According to r2SCAN+SOC, tetragonal BeMgGe2As4 [#121] has a ΔE_f of -0.26 eV/atom.

At the SevenNet-l3i5 (machine-learned potential) level, Al6TeSe5 [C2/m] shows a ΔE_f of -0.34 eV/atom.

According to DFT-PBEsol, Al3Zn2Sn [P4/mmm] has a ΔE_f of 0.10 eV/atom.

According to DFT-HSE06, orthorhombic Ba2Ag6SnPb [#38] has a ΔE_f of -0.26 eV/atom.

At the DFT-PBEsol level, BeZn3SeTeS2 [Pmm2] shows a ΔE_f of -0.66 eV/atom.

At the WC level, trigonal BaAg2S2 [#164] shows a ΔE_f of -0.99 eV/atom.

At the DFT-r2SCAN level, monoclinic Na3La2AcTe6 [#12] shows a ΔE_f of -1.67 eV/atom.

At the rev-vdW-DF2 level, SrAlGaSe4 [Ama2] (remark: doubtful: it includes the strain energy of another functional's geometry) shows a ΔE_f of -1.17 eV/atom.

According to rSCAN, tetragonal InGa3Sb4 [#121] (remark: doubtful: it includes the strain energy of another functional's geometry) has a ΔE_f of -0.24 eV/atom.

According to rVV10, tetragonal Hf2WSb [#123] has a ΔE_f of -0.10 eV/atom.

Experimentally, As2Se3 (P21/c) has a formation enthalpy of -85.9 kJ/mol (at 298 K, by fluorine combustion calorimetry). At the DFT (LDA) level, As2Se3 [C2/m] (remark: doubtful: it includes the strain energy of another functional's geometry) shows a ΔE_f of -0.11 eV/atom.

At the DFT-r2SCAN level, BaSrZn2Sn2 [P-3m1] shows a ΔE_f of -0.63 eV/atom.

According to DFT (LDA), rhombohedral VTi2Se6 [#148] (remark: doubtful: it includes the strain energy of another functional's geometry) has a ΔE_f of -0.97 eV/atom.

At the vdW-DF-cx level, Sc3As2S [Immm] (remark: doubtful: it includes the strain energy of another functional's geometry) shows a ΔE_f of -1.67 eV/atom.

At the WC level, Pb2CdSnTe4 [P2/m] (remark: doubtful: it includes the strain energy of another functional's geometry) shows a ΔE_f of -0.30 eV/atom.

According to PET-OMat-S (machine-learned potential), orthorhombic ZrPd5 [#65] has a ΔE_f of -0.61 eV/atom.